Calculated properties

monoclinic ordered Ba₂.₅Sr₀.₅OSe₂ (C2/m) by PBEsol -> transverse speed of sound in a polycrystal 1.853 km/s, elastic Debye temperature 198.8 K
monoclinic Li₃AgIn₂Cl₆ (C2) by r2SCAN -> formation energy -1.43 eV/atom
Cd2HgZnSe4 (Cm), +1.6% biaxial strain in the (001) plane by r2SCAN -> volume 27.7 Å³/atom
trigonal TiP₂O₆F₂ (P-3) by HSE06+D3 -> lowest optical phonon at the zone centre (negative if imaginary) 69.98 cm⁻¹
cubic MgGa₂Se₄ (Fd-3m), on the lattice of MgSc2Se4 by HSE06 -> lowest optical phonon at the zone centre (negative if imaginary) 52.69 cm⁻¹
rock salt GeC (Fm-3m) by HSE06 -> computed band gap 0.00 eV
tetragonal LaYAuZn (P4mm) by PBEsol (remark: without LO-TO splitting) -> highest zone-center phonon frequency 143 cm-1
Al3PAsSb (C222), -2% uniaxial strain along [010] by PET-OMat-S (machine-learned potential) -> volume 24.5 Å³/atom
monoclinic Ga2S3 (Cc), -1.5% uniaxial strain along [010] by PET-OMat-S (machine-learned potential) -> volume 22.7 Å³/atom; vs lab value: unstrained Ga2S3 (Cc): volume = 21.34 Å³/atom (294 K, diffraction)
orthorhombic LuScHfC₂ (Imm2) by HSE06 -> computed band gap 0.00 eV
Bi-I, -1.6% biaxial strain in the (11-20) plane by r2SCAN -> strain normal to the (11-20) plane 1.105 %
trigonal RbMgSbI₆ (P312) by r2SCAN -> lowest optical phonon at the zone centre (negative if imaginary) 24.72 cm⁻¹, mean electronic relative permittivity 4.013, long-wavelength refractive index (mean over directions) 2.003, birefringence (extraordinary less ordinary index) -0.274
cubic MgHf₂Ir (Fm-3m) by r2SCAN -> volume 18.5 Å³/atom
orthorhombic ordered InAs₀.₄Sb₀.₆ (Imm2), -1.5% biaxial strain in the (001) plane by PET-OMat-S (machine-learned potential) -> energy relative to the unstrained cell 2.546 meV/atom, mean in-plane stress, positive in tension -0.839 GPa
Lu2SiO5 (C2/c) by DD-RSH-CAM -> computed band gap 7.93 eV; vs lab value: Lu2SiO5 (monoclinic C2/c): optical gap = 6.22 eV (single crystal, 298 K, Ce-doped, (001) plate, linear extrapolation of absorption edge, optical transmission)
cubic Mg₄LaY (F-43m) by PET-MAD-S 1.6 (machine-learned potential) -> lowest optical phonon at the zone centre (negative if imaginary) 84.87 cm⁻¹